Computed values

Crystal  Space group  Case  lab value  Method  Remark  Result
MnFe7N2 (manganese iron nitride)  P4/mmm  -  -  PBE  -  a-axis lattice constant 3.810 Å; unit-cell parameter c 7.576 Å; crystal density 7.157 g/cm^3; mean NN distance 2.053 Å
Ti2NbN3  P-3m1  -  -  PET-MAD-S 1.6 (machine-learned potential)  -  shear modulus (VRH average) 134.2 GPa; Young's modulus (Voigt–Reuss–Hill average) 343.8 GPa; C11 424.1 GPa; C12 142.1 GPa; C13 210.3 GPa; C33 386.6 GPa
NbWN2Br2  P-6m2  -  -  PET-OMat-S (machine-learned potential)  -  ΔHf 0.16 eV/atom
CaCdCl4 (calcium cadmium chloride)  -  atomically thin sheet, -3% uniaxial strain in its plane, at right angles to a shortest lattice vector  -  PBE  -  a-axis lattice constant 4.044 Å; b lattice parameter 6.699 Å; mean NN distance 2.675 Å; height difference Δz between the highest and lowest atoms 2.926 Å; smallest first-neighbour distance of chlorine 2.640 Å; longest center-to-vertex distance in the Cl coordination polyhedron 2.749 Å
AuBr (gold(I) bromide)  -  atomically thin sheet  -  PW91  -  ionization potential (IP) 5.47 eV
cubic barium zirconate  Pm-3m  +0.8% uniaxial strain along [111]  unstrained BaZrO3 (Pm-3m): volume = 14.73 Å³/atom (diffraction)  LDA  -  cell volume per atom 14.5 Å³/atom
NbMoPt4Si6 (niobium molybdenum platinum silicide)  Pm  -1.5% uniaxial strain along [010]  -  LAK  -  cell volume per atom 15.3 Å³/atom
Tl2LiFeF6 (thallium lithium iron fluoride)  P-3m1  -  -  SevenNet-0 (machine-learned potential)  -  bulk modulus B0 27 GPa
TaWS2Se2  P-6m2  +0.8% uniaxial strain along [11-20]  -  PBE+D3(BJ)  -  D(E) averaged from about 0.2 eV below to about 0.2 eV above EF 0.440 states/eV per atom
rock-salt InN  Fm-3m  -  InN (P63mc): volume = 15.39 Å³/atom (diffraction)  GFN1-xTB (tight binding)  -  cell volume per atom 14.3 Å³/atom
ordered Mo5Ge1.5Si1.5  Fmm2  -  -  PBE  -  longest center-to-vertex distance in the Ge coordination polyhedron 2.849 Å
W2CuAl5  P4/mmm  +1.6% uniaxial strain along [100]  -  SevenNet-l3i5 (machine-learned potential)  -  cell volume per atom 14.7 Å³/atom
InNa2AgO2  I4mm  -  -  PBEsol  -  cell volume per atom 16.9 Å³/atom
MgNiFe4O8  R3m  -1.6% biaxial strain in the (0001) plane  -  r2SCAN  not the ground state  a-axis lattice constant 5.876 Å; unit-cell parameter c 14.71 Å; crystal density 4.919 g/cm^3; mean NN distance 1.943 Å; smallest first-neighbour distance of oxygen 1.897 Å; longest center-to-vertex distance in the O coordination polyhedron 2.069 Å
TiN (titanium nitride)  -  +0.75% uniaxial strain along [110]  unstrained TiN (Fm-3m): volume = 9.49 Å³/atom (diffraction)  PBE  -  cell volume per atom 9.6 Å³/atom
YAl2N3  P-3m1  -  -  PBE  without LO-TO splitting  ω_max(Γ) 699 1/cm